Crystal & Space group & Case & Functional & Remark & Result & experimental value \\
\hline
CoCuAl$_2$ & No. 123 & under 5 GPa pressure & PBEsol & - & density of states within about 0.2 eV of the Fermi energy 0.465 states/eV per atom & - \\
Hf$_2$N$_2$O & No. 36 & - & PBEsol & - & electron band mass 0.83 m0 & - \\
GeSc$_3$SbSe$_7$ & No. 156 & - & rev-vdW-DF2 & - & density 4.991 g/cm3; mean distance to the closest neighbouring atom 2.706 Å; unit-cell edge length a 3.910 Å; c lattice constant 22.16 Å; average distance from the Sc site to its 6 nearest neighbors 2.739 Å & - \\
YInN$_2$ & No. 123 & - & PBEsol & - & density 7.088 g/cm3; mean distance to the closest neighbouring atom 2.385 Å & - \\
ordered Sn$_{0.5}$Ge$_{0.5}$Si$_2$N$_4$ & No. 6 & +3% biaxial strain in (001), no Poisson relaxation & PBE & - & calculated band gap 2.17 eV & - \\
lead scandium tantalate & No. 25 & - & MACE-MPA-0 (machine-learned potential) & - & volume 14.2 Å³/atom & - \\
Cs$_2$AuMnCl$_6$ & No. 164 & under 4 GPa pressure & PBEsol & - & magnetic moment per atom 0.42 μB/atom & - \\
ordered PbS$_{0.25}$Se$_{0.25}$Te$_{0.5}$ & No. 25 & - & r2SCAN & - & volume 31.5 Å³/atom & - \\
HfWTe$_2$Se$_2$ & - & isolated sheet & HSE06 & doubtful: this k-mesh is coarse for a metal & vacuum work function 4.99 eV & - \\
CuAlI$_4$ & - & isolated sheet, biaxial strain ε$_∥$ = +1% & PBE & without LO-TO splitting & top zone-centre optical mode 285 cm^-1 & - \\
In$_2$AlSb$_2$As & No. 156 & - & PBEsol & - & stiffness matrix element C44 21.36 GPa; isotropic Poisson ratio (VRH) 0.293; hardness (Vickers, empirical estimate) 3.613 GPa; isotropic aggregate V$_P$ 3.962 km s⁻¹; aggregate shear-wave velocity V$_S$ 2.145 km s⁻¹; Debye temperature (elastic) 227.8 K & - \\
Hf3SnO8 & C2/c & - & r2SCANh & doubtful: it includes the strain energy of another functional's geometry & energy relative to the Amm2 ordering -5.187 meV atom⁻¹ & - \\
ordered TiSi$_{0.5}$Ge$_{1.5}$ & No. 20 & - & WC & doubtful: it includes the strain energy of another functional's geometry & energy relative to the C2 ordering -5.230 meV atom⁻¹ & - \\
orthorhombic barium plumbate & - & +2.4% biaxial strain in (001), no Poisson relaxation & PBE & doubtful: the gap is so narrow that the bands may be crossed or inverted & calculated minimum direct band gap 0.266 eV & - \\
BiSbSe$_2$Te & No. 160 & +0.75% (0001) biaxial strain & PBE+D3(BJ) & - & strain-induced change in total energy 0.774 meV atom⁻¹; average in-plane normal stress (+ tensile, − compressive) 0.568 GPa & - \\
chromium disilicide & No. 181 & - & MACE-MPA-0 (machine-learned potential) & - & VRH shear modulus G 138.7 GPa; polycrystalline Young's modulus (Hill) 339.7 GPa; energy difference ΔE with respect to the P6222 phase 0.00 meV atom⁻¹; isotropic Poisson ratio (VRH) 0.225; isotropic aggregate V$_P$ 8.809 km s⁻¹; aggregate shear-wave velocity V$_S$ 5.249 km s⁻¹ & shear modulus 147 GPa, Young's modulus 347 GPa, Poisson's ratio 0.16 (single crystal) \\
Cu2InSb & Pmma & - & MACE-MPA-0 (machine-learned potential) & - & bulk modulus B 69 GPa & - \\
FeNi$_2$O$_4$ & No. 227 & - & PBE & doubtful & volume 9.5 Å³/atom & - \\
GaS & R-3m & +2.4% biaxial strain in the (0001) plane, other dimensions held & PBE+D3(BJ) & - & electron band mass 0.17 m0 & - \\
α-quartz SiO2 & P3221 & -1% biaxial strain in the (0001) plane & PBEsol & - & volume 12.7 Å³/atom & unstrained SiO2 (P3221): volume 12.55 Å³/atom (diffraction) \\
ScInN2 & P4/mmm & - & PBEsol & - & volume 11.9 Å³/atom & - \\
Sn$_4$C$_3$Ge & No. 215 & - & r2SCAN & without LO-TO splitting & top zone-centre optical mode 527 cm^-1 & - \\
YSc$_2$InN$_4$ & No. 10 & - & PBEsol & - & density 5.889 g/cm3; mean distance to the closest neighbouring atom 2.274 Å; unit-cell edge length a 5.623 Å; unit-cell parameter b 3.275 Å; c lattice constant 5.692 Å; interaxial angle β in the conventional cell 109.9 deg & - \\
TaZr$_2$CN$_2$ & No. 156 & under 6 GPa pressure & PBE & - & DOS at E$_F$ 0.283 states/eV per atom & - \\
rock-salt HfC & Fm-3m & +2.25% shear strain between [001] and [110] & r2SCAN & - & density of states within about 0.2 eV of the Fermi energy 0.123 states/eV per atom; strain-induced change in total energy 3.788 meV atom⁻¹; shear component of the stress tensor 4.328 GPa & - \\
GaSc3O6 & R-3 & at 12 GPa & PBE & - & unit-cell edge length a 5.219 Å; c lattice constant 14.17 Å; density 4.481 g/cm3; mean distance to the closest neighbouring atom 2.000 Å; minimum distance from Ga to its nearest neighbors 1.987 Å; maximum distance from Ga to its first-shell neighbors 1.987 Å & - \\
ordered Hf$_{0.5}$Ti$_{0.5}$S$_2$ & No. 115 & - & MACE-MPA-0 (machine-learned potential) & - & volume 19.2 Å³/atom & - \\
NiCoIrAl$_3$ & No. 99 & - & PET-OMat-S (machine-learned potential) & without LO-TO splitting & top zone-centre optical mode 403 cm^-1 & - \\
orthorhombic mercury oxide & - & - & HSE06@PBE & - & calculated minimum direct band gap 2.683 eV & - \\
HfZrAs$_3$Se & No. 99 & +3% (110) biaxial strain & PBE & - & volume 20.4 Å³/atom & - \\
CoPdNi2Si8 & Cm & +1.6% biaxial strain in the (001) plane & MACE-MPA-0 (machine-learned potential) & - & strain-induced change in total energy 3.374 meV atom⁻¹; average in-plane normal stress (+ tensile, − compressive) 2.396 GPa & - \\
ordered AlSb$_{0.5}$P$_{0.5}$ & No. 46 & - & PBEsol & - & enthalpy of formation -0.26 eV atom⁻¹ & - \\